Simulation summary

When Cs2CdSe2 (Ibam, no. 72) is calculated with r²SCAN, the formation energy per atom is -1.22 eV per atom. In experiments on Ni3In (P63/mmc), the band gap is 0 eV (a metal, no gap). We ran DFT-LDA on Ni3Sn-type Ni3In and found that its theoretical band-gap energy is 0.00 eV. When WIr4 (I4/m) (on the lattice of WPt4) is calculated with r²SCAN, the electronic DOS in a window of about ±0.2 eV centered on the Fermi energy is 0.837 states/eV per atom. We ran PET-OMat-S (machine-learned potential) on BaSrY2O5 (P-1, no. 2) and found that its volume per atom is 17.1 Å3/atom. When MgZnSc4Se8 (F-43m) (+1% biaxial strain in the (001) plane, other dimensions held) is calculated with r²SCAN, the average nearest-neighbour interatomic distance is 2.586 Å, the d_min(Se–first shell) is 2.512 Å and the longest Se bond length in the first coordination shell is 2.743 Å. We ran r²SCAN on SrMnNiAs2 (I-4m2) and found that its C13 is 45.89 GPa, its C33 is 70.50 GPa, its C44 is 25.55 GPa, its maximum spin magnetic moment on a single atom is 3.640 μ_B, its Poisson's ratio from the Hill-averaged bulk and shear moduli is 0.302 and its polycrystalline longitudinal elastic wave velocity vl is 4.055 km s⁻¹. When MgZnPb4Sn2Se4S4 (Pm, no. 6) (at 2 GPa) is calculated with HSE, the theoretical band-gap energy is 0.49 eV. When PtCu2Al (P4/mmm) is calculated with r²SCAN, the C13 is 142.7 GPa, the C33 is 234.3 GPa, the C44 is 84.34 GPa, the Poisson's ratio from the Hill-averaged bulk and shear moduli is 0.344, the polycrystalline longitudinal elastic wave velocity vl is 4.889 km s⁻¹ and the transverse elastic wave velocity in the polycrystal is 2.381 km s⁻¹. We ran rSCAN on Co3Ni (P-6m2, no. 187) (-0.5% biaxial strain in the (0001) plane) and found that its volume per atom is 10.5 Å3/atom. When C2N2O (Cmce, no. 64) is calculated with optB86b-vdW (remark: doubtful), the direction-averaged hole mass mh (harmonic mean) is 2.381 m_0. When ZnInGeN3 (Cc, no. 9) is calculated with GGA-PBEsol, the volume per atom is 12.6 Å3/atom. We ran HSE on CdLaAu2Zn2 (P-3m1, no. 164) (+2.25% uniaxial strain along [11-20], other dimensions held) and found that its electronic DOS in a window of about ±0.2 eV centered on the Fermi energy is 0.444 states/eV per atom, its strain energy per atom is 4.482 meV/atom and its uniaxial stress σ (positive in tension) is 2.865 GPa. We ran HSE06+BSE on MgAsP (C222) (+2.25% shear strain between [001] and [010]) and found that its median energy of optical transitions is 4.205 eV. When weberite-type Ag2Te2O7 (+0.75% biaxial strain in the (001) plane) is calculated with r²SCAN, the volume per atom is 12.9 Å3/atom. When TiHf2VO8 (C222, no. 21) (+2% biaxial strain in the (100) plane) is calculated with GGA-PBEsol, the net spin moment is 0.08 μB/atom. When V2MoO8 (C2/m, no. 12) (at 2 GPa) is calculated with r²SCAN, the longest Mo bond length in the first coordination shell is 1.918 Å and the relative change in volume ΔV/V0 is -1.151 %. We ran DFT-LDA on Zr3TaSb2As2 (P-6m2, no. 187) and found that its electronic DOS in a window of about ±0.4 eV centered on the Fermi energy is 0.416 states/eV per atom. We ran GGA-PBEsol on InAl4Sb4As (I-4, no. 82) and found that its volume per atom is 28.8 Å3/atom. We ran GGA-PBEsol on Ga5Al3N4As4 (R3m, no. 160) (on the lattice of Ga5Al3N4P4) and found that its electronic DOS in a window of about ±0.4 eV centered on the Fermi energy is 0.113 states/eV per atom. When WPt5 (P-62m, no. 189) is calculated with PET-OMAD-S (machine-learned potential), the bulk modulus K is 277 GPa. In experiments on Cu2CdSnS4 (tetragonal, I-42m), the band gap is 1.4 eV. When CCdTS (Fmm2, no. 42) is calculated with HSE, the theoretical band-gap energy is 1.11 eV. We ran HSE06+D3(BJ) on scandium thiophosphate (P-1, no. 2) (-2.25% biaxial strain in the (001) plane) and found that its theoretical smallest valence-to-conduction band gap at the same k-point is 2.881 eV. When HTT La2NiO4 (+1.5% uniaxial strain along [001]) is calculated with SevenNet-l3i5 (machine-learned potential) (remark: not the ground state), the strain energy per atom is 1.757 meV/atom and the uniaxial stress σ (positive in tension) is 2.708 GPa. We ran PET-OMat-S (machine-learned potential) on BaMn2F6 (P-31m, no. 162) and found that its lowest optical-branch frequency at the BZ center (negative for an imaginary mode) is 67.15 1/cm. When RbAsH4 (C2, no. 5) is calculated with PET-OMat-S (machine-learned potential) (remark: doubtful: it relaxed to a cell whose proportions differ from the given one's by over 8%), the volume per atom is 18.7 Å3/atom. We ran r²SCAN on NiAs-type CrS (P63/mmc) (on the lattice of NbS) and found that its electronic DOS in a window of about ±0.2 eV centered on the Fermi energy is 0.486 states/eV per atom, its Fermi-surface average of vF is 3.175 10⁵ m/s, its near-EF spin polarization is 40.80 %, its isotropic shear modulus μ (Hill approximation) is 40.32 GPa, its polycrystalline Young's modulus (Hill) is 96.93 GPa and its C11 is 128.3 GPa. When Hf3S4Te2 (P3m1) is calculated with PET-MAD-S 1.6 (machine-learned potential) (remark: doubtful: it includes the strain energy of another functional's geometry), the formation energy per atom is -1.54 eV per atom. When C4H5N3Se5 (P-1, no. 2) is calculated with rVV10, the volume per atom is 15.7 Å3/atom. When rutile ruthenium oxide (+1% biaxial strain in the (110) plane, other dimensions held) is calculated with GGA-PBEsol, the electronic DOS in a window of about ±0.2 eV centered on the Fermi energy is 0.602 states/eV per atom, the strain energy per atom is 4.553 meV/atom and the ⟨σ∥⟩ (tension positive) is 7.295 GPa. When La2Sc2HfZrPt4 (C222, no. 21) (+4.5% shear strain between [100] and [001]) is calculated with AM05, the electronic DOS in a window of about ±0.2 eV centered on the Fermi energy is 0.883 states/eV per atom. We ran MACE-MPA-0 (machine-learned potential) on Sc4Ni6SiGe (P-3m1, no. 164) (-0.8% uniaxial strain along [11-20]) and found that its strain energy per atom is 0.523 meV/atom and its uniaxial stress σ (positive in tension) is -1.497 GPa. When C8H18N2Te4 (C2/m, no. 12) is calculated with HSE06+D3, the mean first-shell distance at the Te site is 2.034 Å.